Q: What does PET-MAD-S 1.6 (machine-learned potential) give for HfSi$_{5}$N$_{8}$ (No. 82) (remark: without LO-TO splitting)?
A: The highest Γ-point phonon frequency is 984 cm^-1.

Task: estimate the DFT (PBE) result for Mg$_{2}$GeSnN$_{4}$ (No. 7).
Answer: m$_{e}$* 0.19 m0

Task: estimate the DFT (PBEsol) result for Li2Nb2O3Te3 (R3).
Answer: formation energy per atom -1.27 eV per atom

Task: estimate the DFT-LDA result for vacancy-ordered double perovskite Cs$_{2}$TeCl$_{6}$ (No. 225) (-0.5% [110] uniaxial strain) (remark: doubtful).
Answer: directionally averaged hole effective mass (harmonic mean) 1.582 m0

Q: What does DFT (PBEsol) give for PtAu (No. 166)?
A: The mean atomic volume is 15.9 Å³ per atom.

Experiment gives GeO2 (P42/mnm) a volume of 9.26 Å³/atom (diffraction).
Q: What does MACE-MPA-0 (machine-learned potential) give for GeO$_{2}$ (No. 225)?
A: The mean atomic volume is 9.3 Å³ per atom.

Q: What does PET-OMAD-S (machine-learned potential) give for Cd2TiSnO6 (R3) (+2% biaxial strain in the (0001) plane)?
A: The mean atomic volume is 12.6 Å³ per atom.

Task: estimate the DFT (PBE) result for TaMo (No. 65).
Answer: mean atomic volume 16.9 Å³ per atom

Task: estimate the vdW-DF-cx result for a sheet of Fe2SbCl (on the lattice of Fe2AsCl).
Answer: density of electronic states g(E) within roughly 0.2 eV on either side of the Fermi level 0.404 states/eV per atom, spin polarisation of the electronic states near the Fermi level 36.28 % and highest spin moment of any atom 2.392 μB

Q: What does r2SCAN+D3(BJ) give for a sheet of Sb$_{2}$SSeI$_{2}$ (isotropic in-plane strain of -3%)?
A: The computed smallest valence-to-conduction band gap at the same k-point is 2.054 eV.

Q: What does DFT (PBE) give for CdZnSSe (No. 156) (pressure: 4 GPa)?
A: The a-axis length is 4.009 angstrom, the unit-cell edge length c is 13.36 angstrom, the density ρ is 5.155 g/cm³, the avg. NN distance r$_{NN}$ is 2.423 angstrom, the minimum distance from Zn to its nearest neighbors is 2.314 angstrom and the largest Zn–ligand distance in the first coordination shell is 2.450 angstrom.

Task: estimate the PET-OMat-S (machine-learned potential) result for CuAlAsCl (No. 160) ((0001) biaxial strain, ε = -2.4%).
Answer: E$_{strain}$ 9.202 meV/atom and average in-plane normal stress (+ tensile, − compressive) -2.837 GPa

Task: estimate the GFN1-xTB (tight binding) result for GeSi$_{2}$N$_{4}$ (No. 11) ((001) biaxial strain, ε = -2.4%).
Answer: E$_{strain}$ 13.28 meV/atom and average in-plane normal stress (+ tensile, − compressive) -7.640 GPa

Task: estimate the DFT (PBE) result for BaPb$_{2}$As$_{2}$O$_{8}$ (No. 1) ((010) biaxial strain, ε = -2%).
Answer: mean atomic volume 16.2 Å³ per atom

Task: estimate the r2SCAN+rVV10 result for Ta$_{3}$AlC$_{2}$ MAX phase.
Answer: density of electronic states g(E) within roughly 0.4 eV on either side of the Fermi level 0.181 states/eV per atom

Q: What does DFT (PBE) give for SiGe (R3m)?
A: The lowest optical phonon frequency at Γ (imaginary shown as negative) is 87.71 cm^-1.

Q: What does GLLB-SC give for Pb$_{6}$SeTe$_{5}$ (No. 12) ((100) biaxial strain, ε = -1.2%)?
A: The computed smallest valence-to-conduction band gap at the same k-point is 1.341 eV.

Q: What does r2SCAN meta-GGA give for LaZr3Si4 (Pm) (-2.25% biaxial strain in the (001) plane, other dimensions held)?
A: The avg. NN distance r$_{NN}$ is 2.594 angstrom, the minimum distance from Si to its nearest neighbors is 2.414 angstrom and the largest Si–ligand distance in the first coordination shell is 3.149 angstrom.

Q: What does DFT (PBE) give for RbBr2I (P4/mmm)?
A: The mean atomic volume is 59.3 Å³ per atom.

Q: What does PET-OMAD-S (machine-learned potential) give for ordered Sc$_{0.5}$In$_{0.5}$N (No. 156)?
A: The elastic stiffness constant C$_{44}$ is 43.89 GPa, the ν$_{H}$ is 0.349, the isotropic aggregate V$_{P}$ is 6.185 km s⁻¹, the transverse sound velocity v$_{t}$ of the polycrystalline aggregate is 2.979 km s⁻¹ and the Θ$_{D}$ (elastic) is 406.4 K.

Experimentally, unstrained AlN (P63mc) has a volume of 10.43 Å³/atom (diffraction).
Q: What does r2SCAN meta-GGA give for AlN (F-43m) (-1% biaxial strain in the (111) plane)?
A: The mean atomic volume is 10.3 Å³ per atom.

Task: estimate the DFT (PBE) result for Cd$_{2}$LaTaN$_{4}$ (No. 119).
Answer: density of electronic states g(E) within roughly 0.2 eV on either side of the Fermi level 0.060 states/eV per atom

Task: estimate the DFT (PBEsol) result for B2 NiMn (Pm-3m) (on the lattice of NiTi).
Answer: density of electronic states g(E) within roughly 0.2 eV on either side of the Fermi level 0.749 states/eV per atom, ⟨v$_{F}$⟩ 3.358 10⁵ m/s, spin polarisation of the electronic states near the Fermi level -55.42 % and highest spin moment of any atom 3.530 μB

Q: What does PBE+D3(BJ) give for PdTeSe (No. 156) ((11$\bar{2}$0) biaxial strain, ε = +2%)?
A: The mean atomic volume is 21.9 Å³ per atom.

Q: What does DFT-LDA give for ZrSe$_{2}$ (No. 164) (pressure: 2 GPa)?
A: The mean atomic volume is 22.4 Å³ per atom.

Q: What does r2SCAN meta-GGA give for In5AlN6 (P31m)?
A: The transverse sound velocity v$_{t}$ of the polycrystalline aggregate is 3.181 km s⁻¹ and the Θ$_{D}$ (elastic) is 433.6 K.

Task: estimate the DFT (PBE) result for Pd$_{3}$Ni$_{2}$Sb$_{2}$ (No. 72).
Answer: mean atomic volume 15.9 Å³ per atom

Task: estimate the DFT (PBE) result for PtCo$_{3}$Si$_{4}$ (No. 38) ((010) biaxial strain, ε = +0.5%).
Answer: computed energy gap 0.00 eV

Task: estimate the RPBE result for LaLuAl$_{2}$O$_{6}$ (No. 123) (remark: doubtful).
Answer: directionally averaged hole effective mass (harmonic mean) 0.899 m0

Q: What does PBE+D3(BJ) give for ordered Hf$_{0.5}$Zr$_{0.5}$S$_{2}$ (No. 164) (-2.4% [1$\bar{1}$00] uniaxial strain)?
A: The strain averaged over the two transverse directions is 0.423 %.

Q: What does DFT (PBEsol) give for ordered CdS$_{0.8}$Se$_{0.2}$ (No. 44) (+2.4% [001] uniaxial strain)?
A: The directionally averaged hole effective mass (harmonic mean) is 0.257 m0, the E$_{strain}$ is 1.184 meV/atom and the uniaxial stress (+ tensile, − compressive) is 0.697 GPa.

Q: What does WC give for BaCaNb2O6 (P4/mmm) (remark: doubtful)?
A: The density of electronic states g(E) within roughly 0.2 eV on either side of the Fermi level is 0.250 states/eV per atom.